Simulation summary

## rubidium vanadium bromide RbVBr3 (space group P6_3cm, #185)
HSE06 results
max abs(m) in V atomic spheres: 2.54 μ_B
lab value: ordered moment = 1.53 μB (for V, at a low temperature, by neutron scattering)

## Tl2CsSbCl6 (space group R3, #146)
r²SCAN+rVV10 results
hole eff. mass (ab plane): 1.5 m_0
m_h* along c: 22 m_0

## SrO2 (strontium peroxide) (space group Immm, #71)
r2SCAN results
average Bader volume of Sr: 16.8 Å^3
average Bader volume of O: 14.4 Å^3

## Tl2Fe(CO3)2 (space group C2/m)
r²SCAN+U+rVV10 results
ΔH_f: -1.40 eV per atom

## Ba6RhAu intermetallic (space group C2/m, #12)
r²SCAN+rVV10 results
orbital-resolved DOS at E_F for Ba 5d (eV⁻¹ per Ba atom): 0.71
orbital-resolved DOS at E_F for Rh 4d (eV⁻¹ per Rh atom): 0.089
orbital-resolved DOS at E_F for Au 5d (eV⁻¹ per Au atom): 0.012

## MnH10C8O12 (space group P-1, #2)
r²SCAN+U+rVV10 results
Curie–Weiss temperature: -0.75 K

## CuAsF6 (space group Fm-3m)
r2SCAN results
elastic tensor component C11: 93.8 GPa
elastic tensor component C12: 38.7 GPa
elastic tensor component C44: 9.0 GPa

## Fe6Rh3N (space group R-3m)
r2SCAN results
volume: 12.2 Å3/atom

## lithium calcium vanadium fluoride LiCaVF6 (space group P312, #149)
r²SCAN+U results
nearest-neighbour V–F distance: 1.94 Å
nearest-neighbour Li–F distance: 2.02 Å
nearest-neighbour Ca–F distance: 2.27 Å

## Ba2AuBi2 intermetallic (space group C2/m, #12)
r²SCAN+rVV10 results
reflectivity (450 nm): 43 %
reflectivity (550 nm): 44 %
reflectivity (633 nm): 44 %
reflectivity (650 nm): 45 %

## HgBa2B2S6 (space group C2/m, #12)
r2SCAN results
r2SCAN gap without SOC: 0.63 eV

## lithium praseodymium germanide LiPrGe2 (space group Pnma, #62)
r2SCAN results
remark: metallic, and in good metals electrons carry most of the heat
Pugh ratio (K/G): 1.34
longitudinal elastic wave velocity (v_l): 4.56 km/s
shear sound velocity: 2.79 km/s
mean sound speed: 3.08 km/s
Θ_D: 332 K
minimum phonon thermal conductivity: 0.74 W/mK

## sodium copper nickel fluoride NaCuNiF6 (space group P-31c, #163)
r²SCAN+U results
average Bader volume of Na: 8.3 Å^3
average Bader volume of Cu: 7.0 Å^3
average Bader volume of Ni: 8.8 Å^3
average Bader volume of F: 14.3 Å^3

## C6H13Cl2Fe2NO11 (space group Cc, #9)
r²SCAN+U+rVV10 results
compression modulus: 20 GPa

## Hf6VIr5 intermetallic (space group Cmmm, #65)
r2SCAN results
Bader partial charge averaged over Hf sites: 1.59 e
Bader partial charge averaged over V sites: 0.01 e
Bader partial charge averaged over Ir sites: -1.91 e

## ZrNiP2 (space group P4/nmm)
r2SCAN results
remark: metallic, and in good metals electrons carry most of the heat
Wiedemann–Franz electronic thermal conductivity at room temperature: 28 W/mK
Pugh ratio (K/G): 1.98
longitudinal elastic wave velocity (v_l): 6.68 km/s
shear sound velocity: 3.67 km/s
mean sound speed: 4.09 km/s
Θ_D: 500 K
minimum phonon thermal conductivity: 1.3 W/mK